First-principles data

* LaMnSbO6 in P312: PBEsol+U highest spin moment of any atom 2.694 μ_B
* BaCoO3 in Cmcm, (010) surface, 9.6 Å film: HSE highest spin moment of any atom 2.169 μ_B
* PrCrO4 in I41/amd, (110) surface, 5.1 Å film: r²SCAN highest spin moment of any atom 1.927 μ_B
* CoGeO3 in C2/c: GGA-PBEsol highest spin moment of any atom 2.546 μ_B; vs measured: ordered moment = 2.86 μB (single crystal, for Co, 3 K, single-crystal neutron diffraction)
* monoclinic CeY3S6 in P2_1/m: HSE highest spin moment of any atom 0.973 μ_B
* orthorhombic Sr2OTe in Cmcm, Sb_Te center, 1 of 8 replaced: r²SCAN (remark: doubtful) highest spin moment of any atom 0.538 μ_B
* NaMg15C24 in Cm: HSE (remark: doubtful: the k-mesh, or the interpolation on it, may be too coarse) highest spin moment of any atom 0.028 μ_B
* rhombohedral HfNb2Cr2N5 in R3m: r²SCAN highest spin moment of any atom 2.507 μ_B
* monoclinic FeBi2SnO6 in P2_1/c: HSE12s highest spin moment of any atom 3.634 μ_B
* rhombohedral Sr2SbBr in R-3m, V_Br⁰ center, 28-atom simulation cell: TASK highest spin moment of any atom 0.013 μ_B
* trigonal MnSeF in P3m1: HSE highest spin moment of any atom 4.306 μ_B
* monoclinic FeNb2O6 in C2/m, (001) surface, 6.0-Å-thick slab: r2SCAN+rVV10 highest spin moment of any atom 3.433 μ_B
* rhombohedral ZrNbFe3Co in R3m: r²SCAN (remark: not the ground state; doubtful) highest spin moment of any atom 2.131 μ_B
* trigonal Ru7Rh5 in P3m1, Fe_Rh center (site 4 of 5), 20% Fe doping: HSE highest spin moment of any atom 3.499 μ_B
* monoclinic ZnMoF6 in C2/m: HSE03 highest spin moment of any atom 1.748 μ_B
* Rb2NaCrF6 in Fm-3m, (110) surface, 8.9 Å film: GGA-PBEsol highest spin moment of any atom 2.493 μ_B
* tetragonal VNbO4 in I4_1/a: BEEF-vdW highest spin moment of any atom 1.771 μ_B
* orthorhombic W2TiVO8 in Pmm2, Vac_O⁰ center (next to 1 V and 2 W), 24-atom simulation cell: r²SCAN highest spin moment of any atom 1.409 μ_B
* tetragonal PrSF in P4/nmm: PBEsol+SOC highest spin moment of any atom 1.861 μ_B, magnitude of the largest atomic orbital magnetic moment 1.372 μ_B
* rhombohedral BaVF6 in R-3m: r2SCAN+rVV10 highest spin moment of any atom 0.836 μ_B
* monoclinic Cu2Ge3O8 in C2/m, (100) surface, 14.4-Å-thick slab: r²SCAN (remark: not the ground state) highest spin moment of any atom 0.709 μ_B
* trigonal Ga2AlPAs2 in P3m1, V_As⁰ center (site 3 of 4), 48-atom simulation cell: mTASK highest spin moment of any atom 0.098 μ_B
* rhombohedral CsCeS2 in R-3m: SCAN+rVV10 highest spin moment of any atom 0.921 μ_B
* tetragonal Cs2ReFBr5 in I4mm, (100) surface, 11.2-Å-thick slab: HISS (remark: not the ground state) highest spin moment of any atom 1.722 μ_B